crystal & symmetry & case & theory & remark & volume per atom [Å3/atom] & experiment \\
\hline
ZrSiC$_{2}$ & R3m, rhombohedral & - & MACE-MPA-0 (machine-learned potential) & - & 13.4 & - \\
Ta$_{2}$NbW$_{2}$C$_{5}$ & C2/m, monoclinic & - & DFT-PBEsol & - & 10.7 & - \\
MnAu & Pm-3m, cubic & - & LAK & not the ground state & 17.6 & - \\
ScVSe2Te2 & P-6m2 & - & PBE+D3(BJ) & - & 23.1 & - \\
SiGe & R3m & -0.5% biaxial strain in the (0001) plane & DFT-PBEsol & - & 21.1 & - \\
NaBeAs & P6$_{3}$/mmc, hexagonal & - & DFT-PBE & - & 19.1 & volume 18.85 Å³/atom (diffraction) \\
AuAg$_{9}$InSn & P4mm, tetragonal & -1% uniaxial strain along [001] & DFT (r2SCAN) & - & 18.2 & - \\
Hg3Zn2SeTe4 & R3m & -1% biaxial strain in the (0001) plane & Stillinger-Weber (force field) & - & 29.8 & - \\
CdGeAs$_{4}$O$_{2}$ & P-6m2, hexagonal & - & DFT-PBEsol & - & 17.2 & - \\
CrFeBSb & Pmn2$_{1}$, orthorhombic & - & PET-OMat-S (machine-learned potential) & - & 13.1 & - \\
TaWRu$_{3}$Co$_{3}$ & P4mm, tetragonal & +0.75% biaxial strain in the (001) plane & optB88-vdW & - & 13.3 & - \\
wurtzite GaSb & - & - & DFT-PBE & - & 30.0 & - \\
MgGeSi2N4 & I-4 & - & DFT-PBEsol & - & 11.4 & - \\
CdHgBiCl & P3m1, trigonal & at 0.5 GPa & DFT-PBE & - & 36.8 & - \\
FeGa4 & Im-3m & - & MACE-MPA-0 (machine-learned potential) & - & 16.7 & - \\
Pb$_{3}$HfTi$_{2}$S$_{9}$ & Cmmm, orthorhombic & - & SevenNet-l3i5 (machine-learned potential) & - & 23.2 & - \\